DFT results

[WC] Al5PAs4 (space group R3m), (11-20) surface, 6.0 Å film (remark: doubtful: it includes the strain energy of another functional's geometry): surface energy = 0.88 J/m2
[DFT (PBE)] β-germanium(IV) nitride, neutral Ge vacancy (V_{Ge}), 28-atom host supercell, N-rich regime: defect formation energy = 8.77 eV
[mBJ] AlGa3P4 (space group P-43m): computed band gap = 2.46 eV
[DFT (LDA)] WMoS4 (space group C2/m, No. 12), ultrathin sheet, 2L: computed smallest direct gap = 1.628 eV; vs experimental value: bulk WMoS4 (alloy, P63/mmc): smallest direct gap 1.85 eV (photoluminescence)
[DFT (PBEsol)] Ga3As2Sb (space group I-4m2), (100) surface, 4.1 Å film: computed band gap = 0.91 eV
[DFT (r2SCAN)] YScInN3(110) (space group I4mm, No. 107), t_film = 4.7 Å: electron affinity = 2.71 eV
[MACE-MPA-0+D3(BJ) (machine-learned potential)] orthorhombic lanthanum indium oxide (space group Pnma, No. 62): volume = 14.1 Å³/atom; vs experimental value: volume 13.97 Å³/atom (295 K, diffraction)
[rev-vdW-DF2] Ag (space group Fm-3m): bulk modulus = 98 GPa; vs experimental value: bulk modulus 100 GPa (fcc)
[DFT (PBE)] In3P2As(100) (space group I-4m2, No. 119), t_film = 8.5 Å: ionization energy = 5.08 eV
[DFT (PBE)] BAlAsSb(11-20) (space group R3m, No. 160), t_film = 7.8 Å: electron affinity = 4.34 eV
[DFT (PBEsol)] In7P5As2 (space group P1, No. 1): computed widest gap near the Fermi level = 0.283 eV, computed gap between filled and empty levels = 0.283 eV
[DFT (PBE)] zirconium monogermanide (ZrGe) (space group Fm-3m, No. 225): density of states within about 0.2 eV of the Fermi level = 0.248 states/eV per atom, mean Fermi velocity = 4.699 10⁵ m/s
[DFT (LDA)] In2GaAlN4 (space group I-4), Hg substituting for Ga, 1 in 4 (remark: doubtful): net spin moment of the cell = 0.000 μB, largest spin moment on one atom = 0.000 μB
[DFT (LDA)] Cs2GeCl6 (space group Fm-3m): computed smallest direct gap = 1.819 eV
[MACE-MPA-0 (machine-learned potential)] Al3NPSb(010) (space group Cm, No. 8), t_film = 5.4 Å: surface energy = 0.64 J/m2
[DFT (r2SCAN)] TlAgAl2F8 (space group I4/mmm, No. 139): mean electronic relative permittivity = 2.570, long-wavelength refractive index (mean over directions) = 1.603
[DFT (PBE)] SnSi5C6 (space group P3m1), neutral Si vacancy (site 5 of 5), 36-atom cell (remark: doubtful: the moment doesn't fit the electron count, so bands are partly filled on this k-mesh): net spin moment of the cell = 1.124 μB, largest spin moment on one atom = 0.171 μB
[DFT (PBEsol)] MgHg2Zn3O6(100) (space group C2, No. 5), t_film = 10.1 Å: surface energy = 0.63 J/m2
[PBE0@PBE] SnGeBi4Te8 (space group C2/m, No. 12): computed band gap = 1.20 eV
[DFT (PBE)] zincblende cadmium(II) oxide(110), t_film = 7.1 Å (remark: doubtful: it includes the strain energy of another functional's geometry): surface energy = 0.74 J/m2; vs experimental value: CdO (Fm-3m): mean surface energy 0.5 J/m² (rough surface enthalpy from heat of dissolution of powder, heat of solution calorimetry)
[rev-vdW-DF2] 2H-MoSSe, neutral antisite Se on the S sublattice (Se_{S}), 24-site supercell, all Δμ = 0 relative to the elemental phases: defect formation energy = 0.53 eV
[DFT (PBEsol)] boron nitride (BN) (space group P-6m2, No. 187), ultrathin sheet, number of layers: 1: ionization energy = 5.91 eV
[DFT (PBE)] Ge3C (space group R3m, No. 160) (remark: doubtful): mean Fermi velocity = 4.476 10⁵ m/s
[DFT (PBE)] Ga2Al3Sb5(11-20) (space group R3m, No. 160), t_film = 8.8 Å: computed smallest direct gap = 1.106 eV